Computed values

When MoRe (space group Cmm2) (at 6 GPa) is calculated with PBE, the theoretical energy band gap is 0.00 eV. In experiments on MoRe (phase not stated) at ambient pressure, the band gap is 0 eV (a metal, no gap).
When PtTe (space group R-3m) (-2% (0001) biaxial strain) is calculated with LDA, the theoretical energy band gap is 0.00 eV. Measurements on unstrained PtTe (R-3m) find a band gap of 0 eV (a metal, no gap).
When Ge2CO6 (space group C222) is calculated with PBE, the theoretical energy band gap is 3.36 eV.
We ran TPSS on zinc-blende CdSe (under +0.75% shear between [001] and [110]) and found that its theoretical energy band gap is 0.69 eV. Experimentally, unstrained CdSe (zincblende, F-43m) has a band gap of 1.7 eV (300 K).
We ran LDA on ReNaO4 (space group I41/a) (+3.6% (001) biaxial strain) and found that its theoretical energy band gap is 3.63 eV.
We ran PBEsol on Al6P5N (space group P31m) (+1.2% (0001) biaxial strain) and found that its theoretical energy band gap is 1.49 eV.
We ran PBEsol on GeHf2N4 (space group Pm) and found that its theoretical energy band gap is 1.34 eV.
When Zn2CdCaO4 (space group Amm2) (+3% biaxial strain parallel to (010), zero out-of-plane strain) is calculated with GW (G₀W₀@PBE), the theoretical energy band gap is 1.54 eV.
When Ca2F3Cl (space group R3m) (at 2 GPa) is calculated with HSE06@PBE, the theoretical energy band gap is 7.51 eV.
We ran HSE06 on Ti2ZrHfO8 (space group C222) and found that its theoretical energy band gap is 3.75 eV.
When HfSSe (space group C2/m) (+1.2% shear strain between [010] and [100]) is calculated with GW (G₀W₀@PBE), the theoretical energy band gap is 1.07 eV.
We ran r2SCAN on FeCoAs2 (space group Pmn21) (+2.4% biaxial strain in the (001) plane) and found that its theoretical energy band gap is 0.00 eV.
We ran PBEsol on Al2Co4NbTi (space group Pmm2) (ε_[001] = -1%, uniaxial) and found that its theoretical energy band gap is 0.00 eV.
When LaSb2As3 (space group P-6m2) is calculated with PBE, the theoretical energy band gap is 0.00 eV.
When ZnHgSSe (space group P3m1) is calculated with HSE06+D3(BJ), the theoretical energy band gap is 0.84 eV.
When BAl2Sb3 (space group I-4m2) is calculated with PBE0, the theoretical energy band gap is 1.49 eV.
We ran HSE06@PBE on Li6NBr3 (space group Fm-3m) and found that its theoretical energy band gap is 3.42 eV.
We ran revPBE on a 2D slab of WTe2 and found that its theoretical energy band gap is 1.02 eV.
We ran PBEsol on MoW4N5 (space group P-6m2) (+0.8% (0001) biaxial strain) and found that its theoretical energy band gap is 0.00 eV.
When Mo4S4SeTe3 (space group P3m1) is calculated with PBE, the theoretical energy band gap is 0.00 eV.
We ran PBE0@PBE on C5SnN8 (space group I-4) and found that its theoretical energy band gap is 2.82 eV.
When wurtzite BeS (space group P63mc) (at 20 GPa) is calculated with HSE06@PBE, the theoretical energy band gap is 3.98 eV. When BeS (F-43m) at ambient pressure is measured, the band gap is 5.5 eV.
When fluorite-type HgF2 (at 2.5 GPa) is calculated with GW (G₀W₀@PBE), the theoretical energy band gap is 2.61 eV.
When Li3As (space group P63/mmc) (on the lattice of Li3Sb) is calculated with HSE06@PBE, the theoretical energy band gap is 1.45 eV.
When TiTaWCo9 (space group P3m1) (+2.4% uniaxial strain along [0001]) is calculated with PBEsol, the theoretical energy band gap is 0.00 eV.
We ran PBE on cubic WO3 (+0.75% (001) biaxial strain) and found that its theoretical energy band gap is 0.55 eV. Experiment gives unstrained WO3 (P21/c) a band gap of 2.8 eV (approximate).
When Ge4S2SeTe (space group Pm) (+3% biaxial strain parallel to (001), zero out-of-plane strain) is calculated with HSE06@PBE, the theoretical energy band gap is 1.25 eV.
When CuHgBa2O4 (space group P4/mmm) (+1.6% (100) biaxial strain) is calculated with PBEsol, the theoretical energy band gap is 0.00 eV.
We ran HSE06@PBE on KO (space group P-62m) and found that its theoretical energy band gap is 4.23 eV.
When Al4Sb3N (space group P-43m) (fixed Ga4Sb3N cell) is calculated with LDA, the theoretical energy band gap is 0.00 eV.
We ran r²SCAN+D3(BJ) on Bi2Te3 (space group R-3m) and found that its theoretical energy band gap is 0.46 eV. When it is measured, the band gap is 0.15 eV (300 K).
When Al4Ni2PtCo (space group I4/mmm) (-0.5% (001) biaxial strain) is calculated with PBEsol, the theoretical energy band gap is 0.00 eV.